First-principles data

| compound | symmetry | case | method | remark | result | observed |
|---|---|---|---|---|---|---|
| B2 ScAg | Pm-3m | +2% uniaxial strain along [001] | DFT-r2SCAN | - | phonon-limited in-plane resistivity ρ_ab at 300 K 19.36 micro-ohm cm; phonon resistivity ρ_ph parallel to c at T = 300 K 19.80 micro-ohm cm; λ_e-ph 0.385; 300 K electron mean free path 5.312 nm | - |
| tungsten titanium carbide WTiC | I-4m2 | - | DFT-PBEsol | - | phonon-limited in-plane resistivity ρ_ab at 300 K 43.54 micro-ohm cm; phonon resistivity ρ_ph parallel to c at T = 300 K 48.63 micro-ohm cm; λ_e-ph 0.391; 300 K electron mean free path 3.654 nm | - |
| delta′-niobium nitride | - | - | DFT-r2SCAN | - | phonon-limited in-plane resistivity ρ_ab at 300 K 19.63 micro-ohm cm; phonon resistivity ρ_ph parallel to c at T = 300 K 15.67 micro-ohm cm; λ_e-ph 0.184; 300 K electron mean free path 15.44 nm | NbN (phase not stated): resistivity 60 μΩ cm (300 K, prepared by powder nitridation), resistivity 58 μΩ cm, electron–phonon coupling constant 0.95 (femtosecond pump-probe reflectivity) |
| hcp cadmium | - | - | DFT-r2SCAN | - | phonon-limited in-plane resistivity ρ_ab at 300 K 9.342 micro-ohm cm; phonon resistivity ρ_ph parallel to c at T = 300 K 13.46 micro-ohm cm; λ_e-ph 0.596; 300 K electron mean free path 12.88 nm | resistivity 6.87 μΩ cm (single crystal, in the basal plane, 298 K), resistivity 7.73 μΩ cm (along c, 273 K), electron–phonon coupling constant 0.38 (by McMillan's formula, inverted McMillan formula from Tc and the Debye temperature) |
| niobium titanium carbide NbTi2C3 | P-3m1 | - | DFT-PBEsol | - | phonon-limited in-plane resistivity ρ_ab at 300 K 19.60 micro-ohm cm; phonon resistivity ρ_ph parallel to c at T = 300 K 15.76 micro-ohm cm; λ_e-ph 0.471; 300 K electron mean free path 7.296 nm | - |
| tantalum tungsten silicide TaWSi4 | P4/mmm | - | DFT-PBEsol | - | phonon-limited in-plane resistivity ρ_ab at 300 K 11.19 micro-ohm cm; phonon resistivity ρ_ph parallel to c at T = 300 K 39.72 micro-ohm cm; λ_e-ph 0.183; 300 K electron mean free path 15.78 nm | - |
| tantalum titanium carbide TaTiC2 | P4/mmm | (1,1) superlattice | DFT-r2SCAN | - | phonon-limited in-plane resistivity ρ_ab at 300 K 15.92 micro-ohm cm; phonon resistivity ρ_ph parallel to c at T = 300 K 14.26 micro-ohm cm; λ_e-ph 0.530; 300 K electron mean free path 6.423 nm | - |
| D022 hafnium trialuminide | - | - | DFT-PBEsol | - | phonon-limited in-plane resistivity ρ_ab at 300 K 9.591 micro-ohm cm; phonon resistivity ρ_ph parallel to c at T = 300 K 10.30 micro-ohm cm; λ_e-ph 0.202; 300 K electron mean free path 16.36 nm | - |
| C16 Zr2Ni | I4/mcm | on the lattice of Zr2Si | DFT-PBEsol | - | phonon-limited in-plane resistivity ρ_ab at 300 K 89.25 micro-ohm cm; phonon resistivity ρ_ph parallel to c at T = 300 K 101.5 micro-ohm cm; λ_e-ph 0.762; 300 K electron mean free path 1.852 nm | - |
| Be (beryllium) | P63/mmc | - | DFT-PBEsol | doubtful | phonon-limited in-plane resistivity ρ_ab at 300 K 3.112 micro-ohm cm | resistivity 3.21 μΩ cm (in the basal plane, 293 K, critical evaluation of published data) |
| body-centered cubic rubidium | - | biaxially strained by +1.6% in the (111) plane | DFT-r2SCAN | - | phonon-limited in-plane resistivity ρ_ab at 300 K 5.892 micro-ohm cm; phonon resistivity ρ_ph parallel to c at T = 300 K 5.517 micro-ohm cm; λ_e-ph 0.109; 300 K electron mean free path 46.84 nm | unstrained Rb (Im-3m): resistivity 12.5 μΩ cm (DC) |
| rock-salt lanthanum monosulfide | Fm-3m | biaxially strained by +3% in the (001) plane, cell otherwise fixed | DFT-r2SCAN | - | phonon-limited in-plane resistivity ρ_ab at 300 K 26.67 micro-ohm cm; phonon resistivity ρ_ph parallel to c at T = 300 K 21.69 micro-ohm cm; λ_e-ph 0.520; 300 K electron mean free path 4.978 nm | unstrained LaS (Fm-3m): resistivity 25 μΩ cm (295 K); unstrained LaS (cubic, Fm-3m): resistivity 25 μΩ cm |
| 4H-silver | - | at a pressure of 2.5 GPa | DFT-PBEsol | - | phonon-limited in-plane resistivity ρ_ab at 300 K 1.783 micro-ohm cm; phonon resistivity ρ_ph parallel to c at T = 300 K 1.648 micro-ohm cm; λ_e-ph 0.127; 300 K electron mean free path 50.34 nm | Ag (Fm-3m) at ambient pressure: resistivity 1.63 μΩ cm (293 K), electron–phonon coupling constant 0.1 (empirical, from tunnelling, Tc and specific heat); Ag (fcc, Fm-3m) at ambient pressure: resistivity 1.6 μΩ cm (293 K) |
| 211 MAX phase AlNb2C | - | - | DFT-r2SCAN | - | phonon-limited in-plane resistivity ρ_ab at 300 K 11.81 micro-ohm cm; phonon resistivity ρ_ph parallel to c at T = 300 K 59.93 micro-ohm cm; λ_e-ph 0.345; 300 K electron mean free path 8.960 nm | resistivity 39 μΩ cm (295 K) |
| B11 AgZr | P4/nmm | - | DFT-PBEsol | - | phonon-limited in-plane resistivity ρ_ab at 300 K 14.11 micro-ohm cm; phonon resistivity ρ_ph parallel to c at T = 300 K 15.89 micro-ohm cm; λ_e-ph 0.269; 300 K electron mean free path 9.205 nm | - |
| L12 Pd3Ti | - | uniaxially strained by +0.8% along [001] | DFT-PBEsol | - | phonon-limited in-plane resistivity ρ_ab at 300 K 12.15 micro-ohm cm; phonon resistivity ρ_ph parallel to c at T = 300 K 11.48 micro-ohm cm; λ_e-ph 0.068; 300 K electron mean free path 43.15 nm | - |
| Ta-W compound TaW2 | P-3m1 | - | DFT-r2SCAN | - | phonon-limited in-plane resistivity ρ_ab at 300 K 4.324 micro-ohm cm; phonon resistivity ρ_ph parallel to c at T = 300 K 4.362 micro-ohm cm; λ_e-ph 0.191; 300 K electron mean free path 22.32 nm | - |
| 3R-CaSi2 | R-3m | at 1 GPa | DFT-PBEsol | - | phonon-limited in-plane resistivity ρ_ab at 300 K 39.08 micro-ohm cm; phonon resistivity ρ_ph parallel to c at T = 300 K 26.96 micro-ohm cm; λ_e-ph 0.166; 300 K electron mean free path 13.41 nm | CaSi2 (3-layer polytype, R-3m) at ambient pressure: resistivity 33.2 μΩ cm (polycrystal, 273 K) |
| Ti-Cd compound TiCd | P4/nmm | biaxially strained by +3% in the (001) plane, cell otherwise fixed | DFT-PBEsol | - | phonon-limited in-plane resistivity ρ_ab at 300 K 29.26 micro-ohm cm; phonon resistivity ρ_ph parallel to c at T = 300 K 34.55 micro-ohm cm; λ_e-ph 0.448; 300 K electron mean free path 6.934 nm | - |
| hcp yttrium | P63/mmc | - | DFT-r2SCAN | - | phonon-limited in-plane resistivity ρ_ab at 300 K 90.01 micro-ohm cm; phonon resistivity ρ_ph parallel to c at T = 300 K 36.78 micro-ohm cm; λ_e-ph 0.713; 300 K electron mean free path 1.975 nm | resistivity 72.5 μΩ cm (in the basal plane, 295 K, handbook value), resistivity 34.6 μΩ cm (hcp, along c, 300 K), electron–phonon coupling constant 0.3 (α) |
| merenskyite (palladium ditelluride) | - | at a pressure of 2 GPa | DFT-PBEsol | - | phonon-limited in-plane resistivity ρ_ab at 300 K 14.60 micro-ohm cm; phonon resistivity ρ_ph parallel to c at T = 300 K 17.50 micro-ohm cm; λ_e-ph 0.483; 300 K electron mean free path 8.825 nm | PdTe2 (CdI2 type, P-3m1) at ambient pressure: resistivity 60 μΩ cm (ceramic, 300 K, electrical resistivity); PdTe2 (P-3m1) at ambient pressure: electron–phonon coupling constant 0.59 (polycrystal, by McMillan's formula, McMillan formula with mu* = 0.13); PdTe2 (hexagonal layered P-3m1) at ambient pressure: resistivity 24 μΩ cm (single crystal, in the basal plane, 300 K, four-probe electrical resistivity) |
| zirconium titanium nitride Zr2TiN3 | P-3m1 | - | DFT-PBEsol | - | phonon-limited in-plane resistivity ρ_ab at 300 K 17.41 micro-ohm cm; phonon resistivity ρ_ph parallel to c at T = 300 K 15.09 micro-ohm cm; λ_e-ph 0.689; 300 K electron mean free path 4.965 nm | - |
| WTa2CN2 | P-6m2 | - | DFT-r2SCAN | doubtful | phonon-limited in-plane resistivity ρ_ab at 300 K 69.63 micro-ohm cm; phonon resistivity ρ_ph parallel to c at T = 300 K 417.9 micro-ohm cm; λ_e-ph 0.466; 300 K electron mean free path 5.046 nm | - |
| Rh-Ag compound RhAg | P3m1 | - | DFT-PBEsol | - | phonon-limited in-plane resistivity ρ_ab at 300 K 11.36 micro-ohm cm; phonon resistivity ρ_ph parallel to c at T = 300 K 17.14 micro-ohm cm; λ_e-ph 0.291; 300 K electron mean free path 7.624 nm | - |